Computed values

Compound & Symmetry & Functional & Result & measured \\
\hline
NaFeSe2 & Fdd2, No. 43 & r²SCAN+rVV10 & magnetic moment 0.00 μB/atom & - \\
V3Sb2 & R-3m, No. 166 & PBEsol & volume 17.3 Å3/atom & - \\
Li2O & P4/n & HSE06 & theoretical electronic band gap 6.27 eV & Li2O (Fm-3m): optical gap 6.6 eV (optical absorption) \\
Cs2Au3O2Cl & R-3m & PBE & density 5.87 g cm⁻³; energy relative to competing phases 126 meV/atom; E_coh 3.07 eV atom⁻¹ & - \\
SrLuCuTe3 & Cmcm, No. 63 & HSE06 & theoretical electronic band gap 1.32 eV & - \\
LuBiB2O6 & P2_1/c, No. 14 & HSE06 & theoretical smallest direct gap 4.60 eV & - \\
(S2OF2)(CF4) & P1, No. 1 & r²SCAN+D3 & density 2.22 g cm⁻³ & - \\
orthorhombic KSCN & - & r2SCAN & magnetic moment 0.00 μB/atom & - \\
KOs2O6 & P-31m, No. 162 & r2SCAN & volume 15.3 Å3/atom & KOs2O6 (Fd-3m): volume 14.25 Å³/atom (diffraction) \\
Rb2PH2 & Cm, No. 8 & r2SCAN & volume 26.7 Å3/atom & - \\
Ba2Ag4PbS5 & R-3m, No. 166 & HSE06 & theoretical electronic band gap 1.35 eV & - \\
NaNiAs & P4/nmm, No. 129 & r2SCAN & volume 17.8 Å3/atom & - \\
Li2NiO3 & C2/m & r²SCAN+U & density 4.24 g cm⁻³ & - \\
Ca2Ag3Zn14 & R3m & r2SCAN & energy relative to competing phases 6 meV/atom & - \\
NiMnTiO4 & Imma, No. 74 & r²SCAN+U & E_f -2.36 eV atom⁻¹ & - \\
Ti2CoAs2 & Pn-3m, No. 224 & PBE & magnetic moment 0.00 μB/atom & - \\